Simulation summary

Compound, Symmetry, System, Theory, Remark, Result, expt.
TiTaO4, "Cmmm, no. 65", in the unit cell of YTaO4, GGA-PBEsol, -, mean density of states in a window of roughly ±0.2 eV centred on E_F 0.643 states/eV per atom; spin polarisation near the Fermi level 80.29 %; highest spin magnetic moment among all atomic sites 0.727 Bohr magnetons, -
InGaNAs, "P3m1, no. 156", +0.5% equibiaxial strain in (11-20), r²SCAN, -, mean density of states in a window of roughly ±0.2 eV centred on E_F 0.083 states/eV per atom; energy difference ΔE with respect to the unstrained lattice 0.509 meV atom⁻¹; average in-plane stress (tensile positive) 0.906 GPa, -
TaWN2, Imm2, +6.75% shear strain between [100] and [001], LAK, -, mean density of states in a window of roughly ±0.2 eV centred on E_F 0.348 states/eV per atom; mean magnitude of the group velocity on the Fermi surface 5.284 10⁵ m/s, -
Ti2PtPdSi4, Pm, -2% uniaxial strain along [010], rev-vdW-DF2, -, mean density of states in a window of roughly ±0.2 eV centred on E_F 0.416 states/eV per atom, -
fluorite-type Al2Cu, -, -, GGA-PBEsol, -, mean density of states in a window of roughly ±0.2 eV centred on E_F 0.280 states/eV per atom; mean magnitude of the group velocity on the Fermi surface 11.49 10⁵ m/s; isotropic shear modulus μ (Hill approximation) 58.64 GPa; VRH-averaged elastic modulus E 147.9 GPa; C11 170.1 GPa; C12 70.03 GPa, "Al2Cu (I4/mcm): shear modulus 41.4 GPa (4.2 K, ultrasonic pulse-echo); Al2Cu (body-centred tetragonal, I4/mcm): Young's modulus 105 GPa"
AuIn2Sb2, "P-1, no. 2", -0.75% equibiaxial strain in (001), GGA-PBEsol, -, mean density of states in a window of roughly ±0.2 eV centred on E_F 0.398 states/eV per atom; energy difference ΔE with respect to the unstrained lattice 1.155 meV atom⁻¹; average in-plane stress (tensile positive) -0.940 GPa, -
FeNi3, Pmmm, -, GGA-PBE, -, "mean density of states in a window of roughly ±0.2 eV centred on E_F 1.039 states/eV per atom; mean magnitude of the group velocity on the Fermi surface 2.592 10⁵ m/s; spin polarisation near the Fermi level -69.16 %; highest spin magnetic moment among all atomic sites 2.748 Bohr magnetons; direction-averaged Drude plasma frequency 5.758 eV; bulk resistivity × MFP, directional mean 7.155 10⁻¹⁶ Ω m²", FeNi3 (phase not stated): ordered moment 2.91 μB (for Fe)
AgIn, "P-3m1, no. 164", +1% equibiaxial strain in (0001), AM05, "doubtful: the k-mesh, or the interpolation on it, may be too coarse", mean density of states in a window of roughly ±0.2 eV centred on E_F 0.410 states/eV per atom; mean magnitude of the group velocity on the Fermi surface 8.656 10⁵ m/s, -
cupric selenide (CuSe), "Pmmn, no. 59", -, LDA, -, mean density of states in a window of roughly ±0.2 eV centred on E_F 0.459 states/eV per atom; mean magnitude of the group velocity on the Fermi surface 5.248 10⁵ m/s, -
CdGePCl, "P3m1, no. 156", -, r²SCAN, -, mean density of states in a window of roughly ±0.2 eV centred on E_F 0.229 states/eV per atom, -
W2NbCN2, "Pm, no. 6", in the unit cell of Ta2NbCN2, LDA, -, mean density of states in a window of roughly ±0.2 eV centred on E_F 0.367 states/eV per atom, -
hcp elemental lead, "P6_3/mmc, no. 194", -, r²SCAN, -, mean density of states in a window of roughly ±0.2 eV centred on E_F 0.520 states/eV per atom; mean magnitude of the group velocity on the Fermi surface 12.12 10⁵ m/s, -